DFT results

Calculations on CuIn2VSe4 [C2] with r²SCAN+rVV10 yield a mean atomic volume of 25.1 Å^3/atom.

As measured, K2Mo2O7 (P-1) has a volume of 15.79 Å³/atom (diffraction). With r²SCAN, we obtain for K2Mo2O7 [C2/m] a mean atomic volume of 20.2 Å^3/atom.

Calculations on Hf9Zr12N22 [R-3m] with r²SCAN yield a mean atomic volume of 12.2 Å^3/atom.

Calculations on ZrMnGe [Pnma] with r²SCAN yield a mean atomic volume of 17.1 Å^3/atom.

Calculations on BaSr9Be4Ti2N12 [P21/m] with r²SCAN yield a mean atomic volume of 16.8 Å^3/atom.

With r²SCAN, we obtain for CsCu2NbO4 [I4/mcm] a mean atomic volume of 21.7 Å^3/atom.

Calculations on Li3B13N14 [Pm] with r²SCAN+rVV10 yield a mean atomic volume of 8.8 Å^3/atom.

Calculations on Pt2SbTe [Pmmn] with r²SCAN yield a mean atomic volume of 21.5 Å^3/atom.

Calculations on NaPa3P4 [R-3m] with r²SCAN yield a mean atomic volume of 23.1 Å^3/atom.

With r²SCAN+D4, we obtain for TeSe4 [Cc] a mean atomic volume of 32.9 Å^3/atom.

With r²SCAN, we obtain for KAcS2 [R-3m] a mean atomic volume of 31.3 Å^3/atom.

Calculations on V7S12 [C2/m] with r²SCAN yield a mean atomic volume of 21.4 Å^3/atom.

Calculations on AlBPN [R3m] with r²SCAN+rVV10 yield a mean atomic volume of 11.4 Å^3/atom.

Calculations on Ba3BeO3(O2) [P21] with GGA-PBEsol yield a mean atomic volume of 18.0 Å^3/atom.

With r²SCAN, we obtain for Fe2PdAl2B2 [Cmmm] a mean atomic volume of 10.6 Å^3/atom.

Calculations on Zn3Ga4Ge3N10 [P1] with HSE yield a mean atomic volume of 11.4 Å^3/atom.